DFT results

1. CoCu4Sn (space group F-43m): AM05+SOC (remark: not the ground state; doubtful) magnetic moment per atom 0.24 Bohr magnetons per atom
2. Br6LaNaSr (space group P3): DFT-HSE06 mean atomic volume 29.5 A^3/atom
3. AsBaMoO6 (space group P312): DFT-r2SCAN enthalpy of formation -2.16 eV/atom
4. trigonal Bi2Br9Cs3, +3% biaxial strain in (0001), no Poisson relaxation: DFT-r2SCAN E_strain 5.197 meV per atom, average in-plane normal stress (+ tensile, − compressive) 0.629 GPa
5. Ge3SnO8 (space group Cmmm): DFT-HSE06 theoretical lowest direct band-gap energy E_dir 3.299 eV
6. AuCa2Sb (space group I4/mmm): r2SCAN+D3(BJ) mean atomic volume 25.5 A^3/atom
7. scheelite O4SrW: r2SCAN+D3(BJ) enthalpy of formation -2.91 eV/atom; vs experiment: formation enthalpy = -1639 kJ/mol (298 K, Barin's thermochemical tables)
8. NaSe (space group P-1): r2SCAN0 theoretical lowest direct band-gap energy E_dir 2.976 eV